{"compound": "TiWS2Te2", "space_group": "P3m1", "method": "r2SCAN+rVV10", "total density of states (TDOS) at E_F [states/eV per atom]": 0.398}
{"compound": "cubic BaTiO3", "space_group": "Pm-3m", "system": "+2.4% biaxial strain in the (001) plane", "method": "PBE", "mean atomic volume [Å^3/atom]": 14, "experiment": "unstrained BaTiO3 (Pm-3m): volume 12.87 Å³/atom (diffraction)"}
{"compound": "TiZrBa2O6", "space_group": "Fm-3m", "system": "-0.8% biaxial strain in the (110) plane", "method": "PBE", "mean atomic volume [Å^3/atom]": 14}
{"compound": "As2STe2", "space_group": "R3m", "system": "on the lattice of Sb2STe2", "method": "revPBE+D3(BJ)", "calculated bandgap energy [eV]": 0.4}
{"compound": "SnGeN2", "space_group": "Ima2", "method": "PBEsol", "mean atomic volume [Å^3/atom]": 14}
{"compound": "SnTiS4", "space_group": "Pc", "method": "PBEsol", "lattice constant a [Å]": 5.940, "b-axis length [Å]": 6.305, "c [Å]": 6.151, "crystal density [g cm⁻³]": 4.295, "⟨d_NN⟩ [Å]": 2.454, "lattice angle β of the conventional cell [deg]": 98.25}
{"compound": "ZnPbSe2", "system": "nanosheet, +4.5% biaxial strain in its plane", "method": "LDA", "E_strain [meV atom⁻¹]": 35.04, "mean in-plane 2D stress (positive = tensile) [N/m]": 3.370}
{"compound": "Pd5Pt5Ba2", "space_group": "Cmmm", "system": "-2.25% biaxial strain in the (001) plane", "method": "LDA", "mean density of states in a window of roughly ±0.4 eV centred on E_F [states/eV per atom]": 0.718}
{"compound": "CrTiZrN3", "space_group": "P3m1", "system": "on the lattice of ZrTiMoN3", "method": "LDA", "net magnetic moment μ [μB/atom]": 0.3}
{"compound": "AlGa3Eu", "space_group": "I4mm", "method": "PBE", "mean atomic volume [Å^3/atom]": 21}
{"compound": "PtZrSe4", "space_group": "P2/m", "method": "r2SCAN0", "calculated bandgap energy [eV]": 1.1}
{"compound": "TiO2", "space_group": "P3221", "system": "-0.75% biaxial strain in the (0001) plane", "method": "rigid-ion Morse (force field)", "E_strain [meV atom⁻¹]": 0.517, "mean in-plane stress (negative in compression) [GPa]": -0.579}
{"compound": "TiF", "space_group": "P42/mmc", "system": "at 10 GPa", "method": "LDA", "mean atomic volume [Å^3/atom]": 12}
{"compound": "dimolybdenum nitride", "space_group": "R-3m", "system": "-0.75% uniaxial strain along [0001]", "method": "PBEsol", "lattice constant a [Å]": 2.879, "c [Å]": 14.65, "crystal density [g cm⁻³]": 9.751, "⟨d_NN⟩ [Å]": 2.123, "minimum first-shell distance around Mo [Å]": 2.123, "largest Mo–ligand distance in the first coordination shell [Å]": 2.123, "experiment": "unstrained Mo2N (fcc, Fm-3m): density 9.46 g/cm³"}
{"compound": "Ge2TeSe", "space_group": "Pmc21", "method": "rVV10", "bulk modulus [GPa]": 25, "experiment": "Ge2TeSe (alloy, R3m): bulk modulus 43 GPa (synchrotron powder XRD in a diamond anvil cell)"}
{"compound": "CsCl-type RbI", "space_group": "Pm-3m", "method": "HSE06@PBE", "calculated minimum direct energy gap [eV]": 4.462, "experiment": "RbI (Fm-3m): optical gap 5.7 eV (lowest absorption peak)"}
{"compound": "Mg3PCl3", "space_group": "Pm-3m", "method": "PBEsol", "lowest optical-branch frequency at the BZ center (negative for an imaginary mode) [cm-1]": 87.49, "average high-frequency dielectric constant": 4.587, "static refractive index n(0) averaged over directions": 2.142, "n_e − n_o": 0.000}
{"compound": "TiGe", "space_group": "P63/mmc", "method": "LDA", "mean density of states in a window of roughly ±0.2 eV centred on E_F [states/eV per atom]": 0.266, "Fermi-surface average of v_F [10⁵ m/s]": 3.184}
{"compound": "FeIn2F4", "space_group": "I4/mmm", "method": "LDA+U", "net magnetic moment μ [μB/atom]": 0.6}
{"compound": "zinc blende SnGe", "method": "PBE", "lattice constant a [Å]": 6.221, "crystal density [g cm⁻³]": 5.278, "⟨d_NN⟩ [Å]": 2.694, "minimum first-shell distance around Ge [Å]": 2.694, "largest Ge–ligand distance in the first coordination shell [Å]": 2.694}
{"compound": "TaRhCo2", "space_group": "P4/mmm", "method": "r2SCAN+rVV10", "lowest optical-branch frequency at the BZ center (negative for an imaginary mode) [cm-1]": 142.1}
{"compound": "rock-salt CaO", "space_group": "Fm-3m", "method": "GW (G0W0@PBEsol)", "calculated minimum direct energy gap [eV]": 6.232, "experiment": "smallest direct gap 6.88 eV (NaCl type, single crystal, 2 K, direct gap at X point)"}
{"compound": "GaCuSTe", "space_group": "I212121", "system": "-0.8% biaxial strain in the (010) plane", "method": "PET-OMAD-S (machine-learned potential)", "E_strain [meV atom⁻¹]": 0.676, "mean in-plane stress (negative in compression) [GPa]": -0.593}
{"compound": "CrHfCN", "space_group": "P3m1", "method": "PBE", "mean density of states in a window of roughly ±0.2 eV centred on E_F [states/eV per atom]": 0.436, "Fermi-surface average of v_F [10⁵ m/s]": 2.971}